Task: estimate the r2SCAN+D4 result for monoclinic titanium trisulfide (P2<sub>1</sub>/m) (remark: without LO-TO splitting).
Answer: highest zone-center phonon 573 cm-1
In experiments on it, the highest zone-centre phonon is 556 cm⁻¹ (monoclinic, 300 K, Raman spectroscopy).

Q: What does G0W0 from r2SCAN give for Ba6Al4(B6O13)(B6O14)(BO3)2 (P-1) (on the r2SCAN structure)?
A: The computed band gap is 7.6 eV.